Calculated properties

[HSEsol] SrBiSbO6 (P312), at 10 GPa: theoretical lowest direct bandgap = 3.608 eV
[DFT-PBEsol] NbO7Y3 (#65), P = 20 GPa: theoretical lowest direct bandgap = 2.791 eV
[WC] Cd4SSeTe2 (#156), +1.5% (0001) biaxial strain, out-of-plane dimension fixed (remark: doubtful: the gap is so narrow that the bands may be crossed or inverted): theoretical lowest direct bandgap = 0.069 eV
[HSE06@PBE] MoS2Se2W, 2D sheet, +1.5% in-plane biaxial strain: theoretical lowest direct bandgap = 1.858 eV
[GFN1-xTB (tight binding)] S3SeW2 (#156): theoretical lowest direct bandgap = 1.151 eV
[DFT-PBE] C2HfSi (#186), under biaxial strain of -1.5% in the (0001) plane: theoretical lowest direct bandgap = 0.842 eV
[HSE06@PBE] Cl4GaLi (#12), +3% uniaxial deformation along [010]: theoretical lowest direct bandgap = 4.420 eV
[DFT-PBEsol] MgO2Zn (#115), +1% (001) biaxial strain, out-of-plane dimension fixed: theoretical lowest direct bandgap = 1.757 eV [observed: MgO2Zn (alloy, P63mc): band gap = 4.5 eV (film)]
[DFT-PBE] CaMg2Sb2 (#164): theoretical lowest direct bandgap = 1.378 eV
[DFT-HSE06] tetragonal PbTiO3 (P4mm), +0.8% uniaxial strain along [110]: theoretical lowest direct bandgap = 3.423 eV
[PBE0@PBE] Ge7Si (P3m1): theoretical lowest direct bandgap = 1.300 eV
[GW (G0W0 from PBEsol)] beta-CSi, +0.75% uniaxial deformation along [110]: theoretical lowest direct bandgap = 5.512 eV [observed: unstrained CSi (cubic, F-43m): smallest direct gap = 6.0 eV (300 K)]
[revPBE+D3(BJ)] α-Br3CsPb: theoretical lowest direct bandgap = 1.597 eV
[rSCAN] LiTlCl3 (Fm-3m): theoretical lowest direct bandgap = 1.675 eV
[HSE06@PBE] Ga4SSe3 (#156), under biaxial strain of +2% in the (0001) plane: theoretical lowest direct bandgap = 1.125 eV
[PBE+D4] Cd6Hg2MgZnTe10 (Pm), +2% biaxial strain in the (001) plane, other dimensions held: theoretical lowest direct bandgap = 0.153 eV
[rev-vdW-DF2] Bi2GaO6Sc (#148), under biaxial strain of -1% in the (0001) plane: theoretical lowest direct bandgap = 2.680 eV
[PBE0] O2Ti (#154), +1.6% (0001) biaxial strain, out-of-plane dimension fixed: theoretical lowest direct bandgap = 5.518 eV [observed: unstrained O2Ti (anatase, I41/amd): smallest direct gap = 3.5 eV]
[HSE06@PBE] AlBN2 (#156), -3.6% (0001) biaxial strain, out-of-plane dimension fixed: theoretical lowest direct bandgap = 6.648 eV
[HSE06@PBE] BeSTeZn (#8), under biaxial strain of -0.8% in the (001) plane: theoretical lowest direct bandgap = 2.611 eV
[HSE06@PBE] HfZr2SnO8 (Amm2): theoretical lowest direct bandgap = 4.650 eV
[rev-vdW-DF2] HfO6SiZn2 (#146), P = 4 GPa: theoretical lowest direct bandgap = 3.597 eV
[RPBE] Al3AsGa3P5 (#1), applied [100]–[001] shear of +4.5%: theoretical lowest direct bandgap = 1.407 eV
[GW (G0W0 from PBE)] GeS2 (#137): theoretical lowest direct bandgap = 2.337 eV
[HSE06@PBE] I-AuBr (#141): theoretical lowest direct bandgap = 2.329 eV
[HSE06@PBE] rhombohedral LiNbO3 (#161): theoretical lowest direct bandgap = 5.591 eV [observed: smallest direct gap = 4.0 eV (single crystal, 298 K, direct transition)]
[revPBE] Li3Na3P2 (#156): theoretical lowest direct bandgap = 1.166 eV
[HSE06@PBE] C4Si3Sn (#156): theoretical lowest direct bandgap = 3.575 eV
[mBJ] Al3B3N8Sc2 (#6), P = 4 GPa: theoretical lowest direct bandgap = 3.120 eV
[DFT-PBE] InAl3Sb4 (Pmm2): theoretical lowest direct bandgap = 0.714 eV
[PBE0@PBE] AsI3 (#148): theoretical lowest direct bandgap = 3.566 eV
[GLLB-SC] BaN8Si6 (#44), under biaxial strain of +1% in the (100) plane: theoretical lowest direct bandgap = 6.000 eV